| Formula | Symmetry | observed | Theory | Remark | Result |
|---|---|---|---|---|---|
| monoclinic RhPdSb4 | No. 14 | - | r2SCAN meta-GGA | - | Bader partial charge averaged over Rh sites -0.62 e; Bader partial charge averaged over Pd sites -0.53 e; Bader partial charge averaged over Sb sites 0.29 e |
| monoclinic SrMg3Ag | No. 11 | - | r2SCAN meta-GGA | - | Fermi-level DOS projected onto Sr 4d orbitals (per eV per Sr atom) 0.84; Fermi-level DOS projected onto Ag 4d orbitals (per eV per Ag atom) 0.027 |
| NdVO4 | I41/amd | optical gap 3.72 eV (at room temperature, by reflectance and optical absorption, on a single crystal) | HSE06 hybrid DFT | 4f levels left out | computed band gap 4.52 eV |
| orthorhombic TlCoUS3 | No. 63 | - | r2SCAN meta-GGA | - | spin polarisation of the current 100 % |
| C15H17Cl2NO | Cc | - | r2SCAN+rVV10 | - | m_n* at 5° to the bc-plane normal 1.7 m_e; electron effective mass at 5° from the c axis 2.6 m_e; electron effective mass along the b axis 2.6 m_e |
| C20H24Cd2Cl4N2O4 | P-1 | - | r2SCAN+rVV10 | - | computed band gap 2.29 eV |
| monoclinic CdAt3 | No. 5 | - | r2SCAN+rVV10 | - | NN Cd–At separation 2.89 angstrom; nearest-neighbour spacing d(At–At) 3.10 angstrom |
| monoclinic Sr2PbI6 | No. 12 | - | r2SCAN+rVV10 | - | effective mass of electrons 0.73 m_e |